Comparing methods with experiment: C13

D019 MgCd3 (P63/mmc). In the lab it is 29.7 GPa. Calculations give 47.2 GPa with r2SCAN.

phenacite (Be2SiO4). Experiment gives 136 GPa. Calculations give 90.3 GPa with PBEsol, 91.5 GPa with PBE0 and 97.7 GPa with LDA.

AlB2-type ZrB2 (P6/mmm). Measurements give 120.5 GPa (single crystal, 300 K) and 121 GPa (hexagonal). Calculations give 120.9 GPa with HSE06, 120 GPa with PBE0 and 121.4 GPa with r2SCAN.

karelianite (V2O3). In the lab it is 148 GPa (trigonal, single crystal, 293 K, ultrasonic) and 150 GPa (high-temperature metallic phase, 273 K). Calculations give 205 GPa with PBEsol, 153 GPa with r2SCAN and 167 GPa with PBE0.

Cr2O3 (R-3c). Experiment gives 175 GPa (eskolaite, 298 K). Calculations give 178 GPa with r2SCAN, 192 GPa with PBEsol and 175 GPa with HSE06.

CeRu2Si2 (I4/mmm). In the lab it is 80.6 GPa (tetragonal ThCr2Si2-type, 300 K, elastic constants reported in earlier work). Calculations give 91 GPa with rev-vdW-DF2, 83.6 GPa with rVV10 and 104 GPa with LDA.

calomel (HgCl). Experiment gives 15.6 GPa and 15.64 GPa (Brillouin scattering). Calculations give 21.32 GPa with r2SCAN+rVV10, 16.26 GPa with rev-vdW-DF2 and 27.33 GPa with LDA.

hexagonal close-packed Os. Experiment gives 217.8 GPa (single crystal, 300 K). Calculations give 250 GPa with PBE0, 249 GPa with LDA and 226.3 GPa with PBE.